According to HISS, As substituting for Ge (site 1 of 4) in Zr5Ti5Ge6 in Amm2 (1 in 12) has a near-Fermi-level density of states (DOS, window half-width ≈ 0.4 eV) of 0.380 states/eV per atom.
According to BEEF-vdW, the point defect Al_Co⁰ (site 1 of 2) in Al6NiCo3Ru2 in Pmmm (24-atom supercell) has a near-Fermi-level density of states (DOS, window half-width ≈ 0.4 eV) of 0.405 states/eV per atom, a spin polarization ratio near the Fermi energy of -0.07 %, a total spin moment per cell of 1.132 μB and a maximum local spin moment of 0.415 μB.
At the PBEsol level, a neutral Mn vacancy (6-fold site) in Mn2RhSe4 in P1 (35-atom cell) shows a near-Fermi-level density of states (DOS, window half-width ≈ 0.4 eV) of 0.585 states/eV per atom, a spin polarization ratio near the Fermi energy of 13.54 % and a maximum local spin moment of 3.206 μB.
At the PBEsol level, orthorhombic NiYO3 perovskite shows a near-Fermi-level density of states (DOS, window half-width ≈ 0.4 eV) of 0.302 states/eV per atom, a spin polarization ratio near the Fermi energy of -2.41 % and a maximum local spin moment of 0.608 μB. In the lab, NiYO3 (monoclinic distorted perovskite, insulating state, P21/c) shows an ordered moment of 1.4 μB (powder, for Ni).